Relaxed structures from a DFT study of Rh on Y's site in Y2O3 (Ia-3)

They can include metastable forms and reference structures, such as a clean host or a free molecule. Learned potentials proposed many of the starting structures, and made any amorphous part.

A periodic cell (O48RhY31, charge +2, net moment 2 μB), relaxed in HSE06 with forces of up to 0.10 eV/Å left:
80
Lattice="0 0 -10.6087 0 10.6087 0 10.6087 0 0" pbc="T T T"
Y 7.966 2.266 -10.59
Y 2.655 3.002 -10.551
O 9.295 9.358 -9.798
O 3.85 1.392 -9.571
O 6.823 3.91 -9.575
O 1.486 6.744 -9.572
O 9.789 1.315 -9.356
O 6.355 6.815 -9.251
O 1.25 9.794 -9.299
O 1.04 3.852 -9.219
O 4.174 9.128 -9.235
O 6.741 1.039 -9.124
O 3.919 4.256 -9.117
O 9.231 6.432 -9.131
Y 5.332 2.666 -8.297
Y 0.018 7.966 -8.346
Y 3 0.06 -7.954
Y 7.618 5.324 -7.96
Y 8.341 10.59 -7.969
Y 2.312 5.332 -7.945
Y 0.058 2.657 -7.61
Y 5.285 7.958 -7.622
O 1.391 1.041 -6.758
O 9.247 4.251 -6.818
O 3.916 6.364 -6.786
O 6.697 9.573 -6.826
O 4.254 1.495 -6.691
O 6.363 3.826 -6.694
O 1.035 6.825 -6.701
O 9.569 9.123 -6.747
O 9.127 1.376 -6.433
O 1.494 3.92 -6.354
O 6.781 6.691 -6.366
O 3.792 9.248 -6.36
Y 5.303 0 -5.307
Y 10.607 0 -5.306
Y 2.665 2.313 -5.277
Y 7.957 2.989 -5.326
Y 5.302 5.304 -5.308
Y 10.607 5.304 -5.307
Y 2.65 7.619 -5.288
Y 7.942 8.295 -5.337
O 6.815 1.36 -4.254
O 9.112 6.688 -4.258
O 3.825 3.917 -4.246
O 1.479 9.231 -4.181
O 1.038 1.486 -3.867
O 9.572 3.784 -3.913
O 4.244 6.782 -3.92
O 6.352 9.113 -3.923
O 9.215 9.566 -3.854
O 3.909 1.036 -3.786
O 6.69 4.244 -3.829
O 1.359 6.356 -3.796
Y 5.323 2.65 -2.992
Y 10.549 7.951 -3.003
Y 2.988 5.285 -2.653
Y 8.294 5.274 -2.669
Y 7.606 10.55 -2.66
Y 2.265 0.017 -2.646
Y 10.587 2.641 -2.269
Y 5.274 7.942 -2.316
O 1.375 4.176 -1.483
O 6.687 6.353 -1.498
O 3.865 9.57 -1.49
O 6.431 1.48 -1.378
O 4.25 3.792 -1.363
O 9.565 6.756 -1.395
O 9.356 0.814 -1.314
O 0.818 9.293 -1.257
O 9.121 3.865 -1.041
O 3.783 6.697 -1.039
O 6.757 9.216 -1.044
O 1.311 1.25 -0.816
Y 7.95 7.607 -0.061
Rh -0.001 0 -0.002
Y -0.001 5.304 -0.002
Y 5.303 5.304 -0.003
Y 2.641 8.342 -0.024
Y 5.303 10.607 -0.002

A periodic cell (O48RhY31, charge +1, net moment 1 μB), relaxed in HSE06:
80
Lattice="0 0 -10.6087 0 10.6087 0 10.6087 0 0" pbc="T T T"
Y 7.986 2.253 -10.589
Y 2.644 2.991 -10.571
O 9.254 9.324 -9.733
O 3.842 1.389 -9.571
O 6.82 3.913 -9.572
O 1.487 6.73 -9.577
O 9.737 1.345 -9.321
O 1.282 9.739 -9.258
O 1.04 3.843 -9.223
O 6.355 6.816 -9.246
O 4.194 9.128 -9.236
O 6.727 1.037 -9.123
O 3.918 4.257 -9.117
O 9.231 6.409 -9.13
Y 0.018 7.981 -8.355
Y 5.325 2.661 -8.306
Y 2.993 0.045 -7.966
Y 2.304 5.327 -7.951
Y 7.615 5.32 -7.964
Y 8.344 10.59 -7.985
Y 0.044 2.646 -7.618
Y 5.284 7.96 -7.62
O 1.388 1.041 -6.767
O 9.243 4.252 -6.819
O 3.917 6.358 -6.788
O 6.691 9.566 -6.823
O 4.257 1.496 -6.689
O 6.357 3.822 -6.693
O 1.04 6.821 -6.696
O 9.57 9.121 -6.734
O 9.127 1.376 -6.414
O 1.495 3.922 -6.353
O 6.784 6.69 -6.363
O 3.79 9.244 -6.358
Y 5.303 0 -5.307
Y 10.608 0 -5.307
Y 2.66 2.306 -5.284
Y 7.96 2.992 -5.324
Y -0.001 5.304 -5.307
Y 5.304 5.304 -5.306
Y 2.647 7.616 -5.289
Y 7.946 8.302 -5.329
O 6.817 1.364 -4.255
O 3.822 3.918 -4.251
O 9.111 6.686 -4.261
O 1.48 9.232 -4.199
O 1.036 1.487 -3.879
O 9.567 3.787 -3.917
O 4.249 6.786 -3.921
O 6.349 9.112 -3.925
O 3.915 1.041 -3.791
O 6.69 4.249 -3.825
O 1.364 6.356 -3.794
O 9.219 9.568 -3.847
Y 5.322 2.647 -2.994
Y 10.562 7.962 -2.996
Y 8.302 5.282 -2.663
Y 2.262 0.019 -2.628
Y 2.992 5.288 -2.649
Y 7.614 10.562 -2.648
Y 10.589 2.628 -2.259
Y 5.282 7.947 -2.308
O 1.376 4.2 -1.484
O 6.687 6.35 -1.496
O 3.88 9.571 -1.491
O 9.323 0.871 -1.357
O 6.413 1.481 -1.378
O 4.252 3.792 -1.368
O 9.566 6.765 -1.39
O 0.871 9.262 -1.293
O 9.119 3.878 -1.037
O 3.786 6.696 -1.042
O 6.763 9.219 -1.042
O 1.351 1.283 -0.879
Y 5.303 0 -0.003
Y -0.001 5.304 -0.002
Y 5.303 5.304 -0.002
Y 7.963 7.617 -0.044
Y 2.62 8.355 -0.023
Rh 10.606 10.606 -0.004

A periodic cell (O48RhY31), relaxed in HSE06:
80
Lattice="0 0 -10.6087 0 10.6087 0 10.6087 0 0" pbc="T T T"
Y 7.999 2.25 -10.593
Y 2.631 2.977 -10.583
O 9.204 9.283 -9.673
O 3.839 1.388 -9.566
O 6.814 3.917 -9.569
O 1.49 6.713 -9.577
O 9.673 1.401 -9.287
O 1.044 3.839 -9.224
O 6.357 6.814 -9.244
O 4.22 9.128 -9.234
O 1.322 9.673 -9.21
O 6.713 1.034 -9.12
O 3.923 4.257 -9.115
O 9.23 6.388 -9.13
Y 0.016 8 -8.361
Y 5.322 2.656 -8.306
Y 2.976 0.027 -7.978
Y 2.303 5.322 -7.956
Y 7.618 5.316 -7.968
Y 8.358 10.592 -8.002
Y 0.028 2.634 -7.633
Y 5.292 7.965 -7.622
O 1.387 1.046 -6.771
O 9.24 4.251 -6.817
O 3.921 6.357 -6.792
O 6.691 9.566 -6.818
O 4.256 1.498 -6.686
O 6.358 3.82 -6.69
O 1.041 6.814 -6.694
O 9.573 9.117 -6.716
O 9.128 1.377 -6.39
O 1.496 3.924 -6.353
O 6.788 6.687 -6.361
O 3.794 9.241 -6.36
Y 0 -0.001 -5.307
Y 5.304 0 -5.307
Y 2.655 2.305 -5.287
Y 7.964 2.99 -5.319
Y 5.304 5.304 -5.307
Y 10.608 5.304 -5.306
Y 2.642 7.619 -5.297
Y 7.952 8.303 -5.326
O 6.813 1.368 -4.253
O 3.819 3.922 -4.253
O 9.11 6.683 -4.261
O 1.48 9.231 -4.223
O 1.033 1.491 -3.897
O 9.565 3.792 -3.919
O 4.248 6.789 -3.924
O 6.35 9.111 -3.928
O 3.916 1.042 -3.796
O 6.686 4.249 -3.822
O 1.366 6.358 -3.797
O 9.22 9.563 -3.843
Y 5.314 2.643 -2.993
Y 10.578 7.976 -2.981
Y 8.303 5.286 -2.659
Y 2.248 0.017 -2.61
Y 2.988 5.292 -2.647
Y 7.63 10.58 -2.636
Y 10.59 2.608 -2.252
Y 5.285 7.953 -2.308
O 1.375 4.22 -1.483
O 6.683 6.35 -1.5
O 3.894 9.574 -1.494
O 9.282 0.937 -1.405
O 6.387 1.482 -1.379
O 4.249 3.795 -1.37
O 9.562 6.768 -1.39
O 0.936 9.206 -1.327
O 9.116 3.895 -1.038
O 3.792 6.692 -1.046
O 6.768 9.221 -1.049
O 1.398 1.322 -0.936
Y 5.303 0 -0.003
Y 5.303 5.305 -0.002
Y 10.607 5.303 -0.002
Y 7.975 7.631 -0.031
Y 2.608 8.358 -0.019
Rh 10.604 10.607 -0.001

A periodic cell (O48RhY31, charge -1, net moment 1 μB), relaxed in HSE06:
80
Lattice="0 0 -10.6087 0 10.6087 0 10.6087 0 0" pbc="T T T"
Y 7.976 2.283 -10.589
Y 2.623 2.968 -10.601
O 3.82 1.385 -9.57
O 6.784 3.931 -9.569
O 1.49 6.694 -9.58
O 9.156 9.292 -9.626
O 1.047 3.832 -9.225
O 6.356 6.81 -9.246
O 4.254 9.127 -9.233
O 1.362 9.617 -9.204
O 6.655 1.031 -9.12
O 9.428 1.653 -9.116
O 3.915 4.258 -9.126
O 9.229 6.373 -9.137
Y 0.008 8.02 -8.377
Y 5.301 2.652 -8.313
Y 2.973 0.011 -7.996
Y 8.344 0.038 -8.003
Y 2.296 5.315 -7.966
Y 7.612 5.31 -7.972
Y 10.6 2.656 -7.609
Y 5.306 7.973 -7.623
O 1.382 1.047 -6.791
O 9.223 4.276 -6.79
O 3.928 6.35 -6.81
O 6.691 9.574 -6.81
O 4.253 1.494 -6.689
O 6.35 3.815 -6.691
O 1.039 6.814 -6.711
O 9.572 9.13 -6.722
O 6.791 6.686 -6.363
O 3.807 9.232 -6.37
O 9.124 1.382 -6.311
O 1.506 3.937 -6.34
Y 10.607 -0.001 -5.313
Y 2.646 2.29 -5.295
Y 7.963 2.997 -5.301
Y 5.303 5.301 -5.313
Y 10.607 5.303 -5.314
Y 2.646 7.608 -5.321
Y 7.962 8.314 -5.334
Y 5.302 10.605 -5.312
O 6.798 1.372 -4.257
O 3.815 3.917 -4.261
O 9.101 6.668 -4.284
O 1.48 9.223 -4.317
O 1.037 1.474 -3.904
O 9.571 3.791 -3.915
O 4.259 6.788 -3.935
O 6.356 9.11 -3.936
O 3.915 1.032 -3.815
O 6.678 4.255 -3.816
O 1.384 6.326 -3.837
O 9.226 9.556 -3.835
Y 5.303 2.632 -3.001
Y 0.009 7.946 -3.016
Y 2.996 5.296 -2.652
Y 8.312 5.286 -2.659
Y 2.264 10.563 -2.623
Y 7.636 10.596 -2.63
Y 5.304 7.953 -2.313
Y 10.597 2.581 -2.248
O 1.378 4.228 -1.489
O 6.693 6.347 -1.5
O 1.178 8.951 -1.509
O 3.954 9.575 -1.504
O 9.248 0.983 -1.419
O 6.352 1.475 -1.392
O 4.249 3.793 -1.38
O 9.559 6.773 -1.4
O 3.825 6.673 -1.056
O 6.788 9.219 -1.057
O 1.454 1.312 -1.002
O 9.118 3.911 -1.044
Y 0.001 5.302 -0.009
Y 5.304 5.301 -0.009
Y 7.983 7.637 -0.022
Y 2.632 8.32 -0.039
Rh 0.001 10.607 -0.007
Y 5.305 10.605 -0.007

A periodic cell (O48RhY31, charge -2, net moment 2 μB), relaxed in HSE06 with forces of up to 0.10 eV/Å left:
80
Lattice="0 0 -10.6087 0 10.6087 0 10.6087 0 0" pbc="T T T"
Y 7.967 7.62 -10.602
Y 2.614 8.33 -10.594
O 3.816 1.387 -9.557
O 6.784 3.92 -9.575
O 1.486 6.661 -9.578
O 8.983 9.14 -9.439
O 1.054 3.818 -9.224
O 6.34 6.782 -9.227
O 4.304 9.129 -9.226
O 6.658 1.033 -9.123
O 9.435 1.624 -9.142
O 3.931 4.268 -9.109
O 9.221 6.303 -9.132
O 1.465 9.438 -8.989
Y 5.307 2.644 -8.318
Y 10.589 7.993 -8.332
Y 8.327 0.018 -7.997
Y 2.293 5.31 -7.967
Y 7.609 5.29 -7.972
Y 2.986 10.598 -7.973
Y 10.598 2.64 -7.626
Y 5.316 7.971 -7.613
O 1.387 1.055 -6.793
O 9.224 4.266 -6.785
O 3.928 6.349 -6.801
O 6.687 9.572 -6.789
O 4.267 1.503 -6.678
O 6.347 3.81 -6.683
O 1.036 6.786 -6.69
O 9.573 9.121 -6.664
O 6.797 6.68 -6.352
O 9.129 1.387 -6.307
O 1.501 3.932 -6.343
O 3.825 9.226 -6.345
Y 5.304 0 -5.307
Y 2.644 2.293 -5.299
Y 7.967 2.998 -5.294
Y -0.001 5.303 -5.306
Y 5.304 5.305 -5.306
Y 2.639 7.611 -5.322
Y 7.962 8.315 -5.312
Y 10.608 10.607 -5.308
O 6.782 1.384 -4.268
O 3.81 3.929 -4.263
O 9.106 6.676 -4.272
O 1.478 9.221 -4.306
O 1.032 1.485 -3.95
O 9.57 3.821 -3.923
O 4.258 6.799 -3.931
O 6.338 9.105 -3.936
O 3.919 1.035 -3.826
O 6.679 4.258 -3.811
O 1.383 6.343 -3.829
O 9.22 9.555 -3.82
Y 5.288 2.637 -3.001
Y 0.008 7.967 -2.988
Y 7.619 0.008 -2.641
Y 2.998 5.318 -2.642
Y 8.314 5.3 -2.647
Y 2.28 10.59 -2.615
Y 0.02 2.616 -2.281
Y 5.301 7.963 -2.296
O 9.14 1.172 -1.626
O 1.386 4.306 -1.482
O 6.675 6.338 -1.504
O 1.171 8.984 -1.471
O 3.949 9.573 -1.491
O 6.304 1.48 -1.389
O 4.266 3.826 -1.386
O 9.553 6.79 -1.389
O 1.622 1.467 -1.174
O 6.79 9.221 -1.055
O 9.119 3.946 -1.037
O 3.821 6.689 -1.039
Rh -0.001 0 -0.002
Y 5.303 0.001 -0.003
Y 7.992 2.279 -0.019
Y 2.639 2.987 -0.014
Y 5.303 5.305 -0.002
Y 10.607 5.304 -0.003

A periodic cell (O48RhY31, charge -3, net moment 1 μB), relaxed in HSE06 with forces of up to 0.11 eV/Å left:
80
Lattice="0 0 -10.6087 0 10.6087 0 10.6087 0 0" pbc="T T T"
Y 7.952 7.61 -10.596
Y 2.604 8.337 -10.589
Y 2.63 2.968 -10.549
Rh 1.136 0.315 -10.211
O 3.969 1.461 -9.579
O 6.782 3.919 -9.582
O 1.474 6.675 -9.565
O 8.884 9.057 -9.341
O 1.046 3.874 -9.214
O 6.324 6.768 -9.228
O 4.294 9.147 -9.222
O 6.671 1.012 -9.135
O 9.343 1.679 -9.096
O 3.932 4.28 -9.096
O 9.21 6.263 -9.142
O 1.403 9.396 -8.872
Y 5.348 2.641 -8.32
Y 10.524 7.955 -8.299
Y 8.315 0.018 -8.001
Y 2.979 0.076 -8.031
Y 2.288 5.316 -7.967
Y 7.612 5.273 -7.974
Y 0.022 2.593 -7.672
Y 5.31 7.983 -7.62
O 9.228 4.25 -6.791
O 3.927 6.352 -6.802
O 6.674 9.574 -6.779
O 1.399 1.045 -6.738
O 4.263 1.513 -6.683
O 6.363 3.815 -6.671
O 1.022 6.765 -6.688
O 9.563 9.105 -6.627
O 6.79 6.677 -6.36
O 3.822 9.22 -6.352
O 9.139 1.375 -6.287
O 1.511 3.922 -6.348
Y 2.631 2.284 -5.29
Y 7.976 2.983 -5.298
Y -0.001 5.273 -5.326
Y 5.3 5.299 -5.308
Y 2.636 7.607 -5.339
Y 7.949 8.307 -5.311
Y 5.281 10.6 -5.317
Y 10.607 10.603 -5.302
O 6.757 1.382 -4.289
O 3.807 3.926 -4.255
O 9.087 6.643 -4.295
O 1.474 9.208 -4.344
O 1.033 1.469 -3.93
O 9.57 3.817 -3.927
O 1.382 6.303 -3.859
O 4.253 6.793 -3.933
O 6.325 9.1 -3.949
O 3.904 1.02 -3.826
O 6.672 4.249 -3.812
O 9.212 9.534 -3.812
Y 5.273 2.63 -2.996
Y 0.004 7.923 -3.032
Y 7.613 0.016 -2.662
Y 2.989 5.318 -2.629
Y 8.299 5.293 -2.65
Y 2.281 10.518 -2.619
Y 0 2.621 -2.304
Y 5.301 7.959 -2.303
O 9.075 1.259 -1.727
O 1.289 8.785 -1.599
O 1.389 4.297 -1.472
O 6.664 6.322 -1.51
O 3.992 9.569 -1.524
O 6.285 1.47 -1.402
O 4.259 3.825 -1.385
O 9.535 6.793 -1.405
O 1.645 1.475 -1.205
O 6.811 9.211 -1.073
O 9.124 3.971 -1.04
O 3.83 6.686 -1.029
Y 5.312 0 -0.011
Y 8.005 2.278 -0.039
Y 0.006 5.317 -0.013
Y 5.294 5.294 -0.004

A periodic cell (O48RhY31, charge -4), relaxed in HSE06:
80
Lattice="0 0 -10.6087 0 10.6087 0 10.6087 0 0" pbc="T T T"
Y 5.269 5.284 -10.607
Y 7.936 7.597 -10.595
Y 2.603 8.369 -10.556
Y 2.604 2.91 -10.525
Rh 1.316 0.259 -10.262
O 4.045 1.505 -9.587
O 6.781 3.921 -9.584
O 1.466 6.667 -9.564
O 8.842 9.036 -9.32
O 1.035 3.881 -9.213
O 9.2 6.252 -9.151
O 6.317 6.755 -9.221
O 4.342 9.142 -9.22
O 6.679 0.999 -9.145
O 9.29 1.738 -9.076
O 3.931 4.286 -9.075
O 1.424 9.343 -8.809
Y 5.364 2.643 -8.314
Y 10.52 7.962 -8.296
Y 2.963 0.101 -8.091
Y 8.319 0.027 -8.009
Y 2.283 5.318 -7.973
Y 7.612 5.272 -7.975
Y 0.042 2.574 -7.687
Y 5.313 7.992 -7.611
O 9.231 4.251 -6.793
O 3.927 6.351 -6.799
O 6.68 9.586 -6.773
O 1.404 1.04 -6.726
O 4.273 1.527 -6.678
O 6.377 3.822 -6.662
O 1.016 6.763 -6.684
O 9.562 9.107 -6.62
O 6.794 6.68 -6.355
O 9.145 1.374 -6.28
O 1.514 3.921 -6.347
O 3.834 9.207 -6.337
Y 2.629 2.274 -5.287
Y 7.984 2.984 -5.297
Y 0 5.27 -5.331
Y 5.295 5.299 -5.308
Y 2.634 7.612 -5.34
Y 7.951 8.316 -5.311
Y 0.01 10.601 -5.297
Y 5.263 10.6 -5.321
O 6.753 1.383 -4.297
O 3.803 3.93 -4.258
O 9.085 6.647 -4.299
O 1.472 9.203 -4.328
O 6.324 9.095 -3.954
O 1.016 1.478 -3.944
O 9.562 3.83 -3.934
O 1.382 6.302 -3.86
O 4.254 6.788 -3.938
O 3.898 1.026 -3.818
O 6.67 4.253 -3.812
O 9.21 9.534 -3.806
Y 5.264 2.632 -3.003
Y 0.006 7.923 -3.032
Y 7.599 0.014 -2.667
Y 2.987 5.315 -2.614
Y 8.301 5.296 -2.65
Y 2.275 10.526 -2.555
Y 10.6 2.626 -2.303
Y 5.304 7.943 -2.308
O 9.047 1.272 -1.745
O 1.271 8.774 -1.58
O 4.021 9.545 -1.566
O 1.374 4.324 -1.479
O 6.661 6.304 -1.503
O 6.27 1.465 -1.417
O 4.256 3.817 -1.389
O 9.525 6.798 -1.408
O 1.61 1.537 -1.263
O 6.819 9.204 -1.081
O 9.114 3.976 -1.042
O 3.834 6.68 -1.033
Y 5.294 0 -0.022
Y 7.986 2.281 -0.05
Y 0.011 5.323 -0.018

A periodic cell (O48RhY31, charge +4), relaxed in HSE06 with forces of up to 0.11 eV/Å left:
80
Lattice="0 0 -10.6087 0 10.6087 0 10.6087 0 0" pbc="T T T"
Y 7.928 2.299 -10.594
Y 2.68 3.029 -10.535
O 9.318 9.395 -9.868
O 3.844 1.391 -9.579
O 6.821 3.908 -9.577
O 1.484 6.76 -9.57
O 9.867 1.29 -9.39
O 6.351 6.809 -9.254
O 1.215 9.868 -9.316
O 1.033 3.851 -9.222
O 4.155 9.129 -9.233
O 6.756 1.046 -9.127
O 3.919 4.261 -9.116
O 9.229 6.447 -9.133
Y 5.331 2.676 -8.287
Y 0.016 7.925 -8.314
Y 7.62 5.329 -7.95
Y 3.027 0.078 -7.927
Y 2.32 5.334 -7.933
Y 8.3 10.595 -7.928
Y 0.075 2.684 -7.583
Y 5.279 7.95 -7.625
O 1.388 1.036 -6.758
O 9.249 4.254 -6.814
O 3.912 6.365 -6.784
O 9.565 9.128 -6.77
O 6.696 9.578 -6.824
O 4.259 1.497 -6.689
O 6.363 3.827 -6.699
O 1.032 6.824 -6.704
O 9.128 1.379 -6.452
O 6.777 6.696 -6.367
O 3.795 9.25 -6.357
O 1.495 3.921 -6.349
Y 5.302 0 -5.304
Y 10.606 0.001 -5.305
Y 2.677 2.322 -5.275
Y 7.948 2.988 -5.331
Y 5.303 5.301 -5.308
Y 10.605 5.306 -5.306
Y 2.658 7.62 -5.281
Y 7.933 8.287 -5.343
O 6.812 1.359 -4.258
O 9.108 6.688 -4.264
O 3.826 3.912 -4.245
O 1.476 9.229 -4.165
O 9.577 3.783 -3.912
O 4.246 6.78 -3.917
O 6.349 9.11 -3.924
O 9.216 9.572 -3.853
O 3.909 1.035 -3.785
O 1.042 1.483 -3.843
O 6.695 4.246 -3.832
O 1.358 6.351 -3.8
Y 5.331 2.66 -2.99
Y 10.532 7.921 -3.032
Y 2.303 0.009 -2.688
Y 2.987 5.28 -2.662
Y 8.288 5.27 -2.677
Y 7.58 10.534 -2.689
Y 10.584 2.684 -2.298
Y 5.271 7.931 -2.325
O 1.378 4.157 -1.483
O 6.687 6.349 -1.5
O 3.852 9.564 -1.485
O 6.449 1.478 -1.379
O 4.253 3.796 -1.361
O 9.57 6.759 -1.396
O 9.388 0.74 -1.288
O 0.742 9.321 -1.225
O 9.121 3.848 -1.043
O 3.784 6.701 -1.035
O 6.764 9.217 -1.037
O 1.298 1.207 -0.747
Y 7.926 7.577 -0.076
Rh 0.002 0.001 -0.002
Y 5.304 0 0
Y 5.303 5.303 -0.005
Y 10.606 5.305 -0.006
Y 2.679 8.31 -0.023

A periodic cell (O48RhY31, charge +4, net moment 4 μB), relaxed in HSE06 with forces of up to 0.17 eV/Å left:
80
Lattice="0 0 -10.6087 0 10.6087 0 10.6087 0 0" pbc="T T T"
Y 5.304 0.014 -10.593
Y 7.944 2.288 -10.591
Y 5.315 5.294 -10.604
Y 2.667 3.002 -10.517
O 9.315 9.374 -9.846
O 3.852 1.395 -9.562
O 6.824 3.913 -9.575
O 1.486 6.753 -9.578
O 9.844 1.288 -9.382
O 1.234 9.835 -9.325
O 1.035 3.85 -9.217
O 6.357 6.811 -9.25
O 4.159 9.124 -9.235
O 6.754 1.046 -9.123
O 3.923 4.26 -9.113
O 9.23 6.435 -9.136
Y 5.334 2.664 -8.294
Y 0.006 7.949 -8.342
Y 2.317 5.328 -7.952
Y 7.626 5.325 -7.959
Y 3.012 0.078 -7.938
Y 8.314 10.589 -7.94
Y 0.073 2.669 -7.593
Y 5.28 7.951 -7.625
O 1.391 1.04 -6.753
O 9.255 4.258 -6.807
O 3.904 6.373 -6.763
O 9.564 9.123 -6.759
O 6.698 9.56 -6.819
O 4.261 1.496 -6.684
O 6.364 3.821 -6.696
O 1.011 6.822 -6.719
O 9.124 1.379 -6.448
O 1.499 3.921 -6.356
O 6.769 6.676 -6.352
O 3.788 9.258 -6.367
Y 5.315 5.233 -5.368
Y 2.575 7.676 -5.381
Y 5.302 -0.001 -5.305
Y 10.594 0.011 -5.306
Y 2.667 2.317 -5.278
Y 7.963 2.982 -5.325
Y 0.003 5.288 -5.317
Y 7.945 8.277 -5.335
O 6.82 1.347 -4.251
O 9.155 6.685 -4.261
O 3.826 3.943 -4.231
O 1.464 9.243 -4.183
O 1.042 1.487 -3.852
O 9.578 3.783 -3.915
O 4.203 6.892 -3.949
O 6.322 9.069 -3.914
O 3.914 1.045 -3.786
O 6.689 4.25 -3.842
O 1.456 6.375 -3.797
O 9.205 9.562 -3.848
Y 5.337 2.647 -2.988
Y 10.543 7.953 -3.016
Y 2.291 0.019 -2.678
Y 8.299 5.28 -2.677
Y 7.591 10.537 -2.67
Y 2.95 5.194 -2.594
Y 10.575 2.651 -2.289
Y 5.306 7.992 -2.232
O 1.376 4.15 -1.485
O 6.69 6.357 -1.493
O 3.856 9.581 -1.468
O 6.446 1.481 -1.377
O 9.579 6.757 -1.399
O 9.37 0.768 -1.301
O 4.248 3.774 -1.346
O 0.77 9.321 -1.241
O 3.779 6.691 -1.102
O 9.121 3.854 -1.049
O 6.759 9.222 -1.023
O 1.289 1.231 -0.769
Y 7.949 7.585 -0.069
Rh 10.607 0.002 -0.003
Y 10.6 5.301 0
Y 2.655 8.326 -0.023

A periodic cell (O48RhY31, charge +4, net moment 4 μB), relaxed in HSE06 with forces of up to 0.12 eV/Å left:
80
Lattice="0 0 -10.6087 0 10.6087 0 10.6087 0 0" pbc="T T T"
Y 5.283 5.287 -10.607
Y 2.669 3.015 -10.54
O 9.321 9.373 -9.846
O 3.848 1.392 -9.573
O 6.823 3.891 -9.6
O 1.487 6.76 -9.567
O 9.837 1.287 -9.38
O 1.226 9.845 -9.321
O 1.041 3.856 -9.22
O 9.244 6.426 -9.15
O 4.151 9.127 -9.234
O 6.751 1.034 -9.127
O 3.919 4.253 -9.109
O 6.379 6.814 -9.138
Y 5.327 2.657 -8.294
Y 0.017 7.936 -8.319
Y 7.686 5.223 -8.029
Y 8.325 10.589 -7.955
Y 2.996 0.092 -7.942
Y 2.315 5.336 -7.942
Y 0.078 2.669 -7.599
Y 5.193 8.024 -7.646
O 1.394 1.051 -6.757
O 9.261 4.237 -6.821
O 3.936 6.381 -6.781
O 9.576 9.142 -6.753
O 6.689 9.53 -6.826
O 4.256 1.499 -6.687
O 6.375 3.838 -6.706
O 1.039 6.825 -6.694
O 9.122 1.375 -6.45
O 1.497 3.926 -6.351
O 6.887 6.662 -6.441
O 3.771 9.266 -6.36
Y 0.013 0.018 -5.308
Y 5.292 0.008 -5.292
Y 2.66 2.315 -5.272
Y 7.954 2.986 -5.325
Y 5.239 5.246 -5.299
Y 10.606 5.303 -5.306
Y 2.647 7.623 -5.27
Y 7.984 8.37 -5.313
O 6.807 1.363 -4.252
O 3.824 3.916 -4.253
O 9.068 6.697 -4.285
O 1.478 9.234 -4.163
O 1.042 1.488 -3.855
O 9.562 3.793 -3.908
O 4.253 6.767 -3.921
O 6.357 9.116 -3.92
O 9.216 9.583 -3.859
O 3.911 1.037 -3.784
O 6.675 4.258 -3.841
O 1.346 6.36 -3.789
Y 5.321 2.653 -2.983
Y 10.536 7.943 -3.017
Y 2.285 0.021 -2.666
Y 2.984 5.283 -2.651
Y 8.274 5.275 -2.666
Y 7.586 10.543 -2.663
Y 10.588 2.672 -2.293
Y 5.279 7.934 -2.314
O 1.381 4.163 -1.486
O 3.853 9.559 -1.491
O 6.434 1.476 -1.384
O 4.26 3.808 -1.353
O 6.685 6.352 -1.442
O 9.561 6.763 -1.405
O 9.376 0.762 -1.297
O 0.764 9.312 -1.238
O 9.121 3.854 -1.044
O 3.783 6.696 -1.031
O 6.755 9.211 -1.032
O 1.286 1.226 -0.759
Y 7.961 7.602 -0.066
Rh 0.001 0.001 -0.003
Y 5.299 0.006 -0.014
Y 7.949 2.265 0
Y 0.014 5.304 -0.018
Y 2.647 8.325 -0.034

A periodic cell (O48RhY31, charge +4), relaxed in DD-RSH-CAM with forces of up to 0.14 eV/Å left:
80
Lattice="0 0 -10.6087 0 10.6087 0 10.6087 0 0" pbc="T T T"
Y 7.902 2.312 -10.598
Y 2.689 3.032 -10.527
O 9.338 9.399 -9.892
O 3.863 1.396 -9.567
O 6.814 3.906 -9.578
O 1.471 6.777 -9.563
O 9.898 1.267 -9.415
O 1.194 9.894 -9.351
O 6.351 6.806 -9.252
O 1.039 3.86 -9.216
O 4.153 9.136 -9.227
O 6.773 1.046 -9.136
O 3.918 4.258 -9.116
O 9.223 6.454 -9.139
Y 5.336 2.68 -8.289
Y 0.003 7.907 -8.3
Y 3.038 0.085 -7.918
Y 2.322 5.337 -7.931
Y 7.611 5.33 -7.95
Y 8.304 10.592 -7.917
Y 0.084 2.688 -7.575
Y 5.278 7.947 -7.616
O 1.399 1.04 -6.751
O 9.248 4.253 -6.81
O 3.908 6.37 -6.773
O 9.56 9.133 -6.769
O 6.704 9.576 -6.82
O 4.259 1.494 -6.691
O 6.368 3.837 -6.701
O 1.032 6.817 -6.704
O 9.135 1.38 -6.463
O 1.494 3.92 -6.355
O 6.771 6.7 -6.371
O 3.802 9.249 -6.356
Y 0 0.002 -5.306
Y 5.303 0 -5.308
Y 2.676 2.323 -5.276
Y 7.948 2.995 -5.333
Y 5.304 5.304 -5.306
Y 10.608 5.304 -5.308
Y 2.659 7.614 -5.279
Y 7.929 8.287 -5.339
O 6.804 1.358 -4.259
O 9.112 6.688 -4.262
O 3.836 3.909 -4.242
O 1.472 9.229 -4.147
O 9.575 3.794 -3.91
O 4.239 6.772 -3.912
O 6.346 9.114 -3.924
O 9.209 9.571 -3.859
O 3.903 1.032 -3.793
O 1.049 1.479 -3.844
O 6.701 4.239 -3.839
O 1.358 6.354 -3.805
Y 5.33 2.663 -3
Y 10.521 7.917 -3.042
Y 2.305 0.018 -2.696
Y 2.995 5.28 -2.663
Y 8.287 5.272 -2.681
Y 7.562 10.521 -2.697
Y 10.606 2.702 -2.315
Y 5.27 7.929 -2.323
O 1.383 4.157 -1.476
O 6.689 6.347 -1.498
O 3.831 9.563 -1.477
O 6.457 1.473 -1.386
O 4.253 3.8 -1.363
O 9.568 6.751 -1.4
O 9.415 0.705 -1.264
O 0.706 9.334 -1.191
O 9.135 3.829 -1.051
O 3.793 6.701 -1.036
O 6.742 9.209 -1.049
O 1.255 1.216 -0.723
Y 7.914 7.574 -0.088
Y 5.304 -0.001 -0.003
Y 5.303 5.304 -0.004
Y 10.607 5.306 -0.003
Y 2.706 8.297 -0.012
Rh 10.607 10.603 -0.004
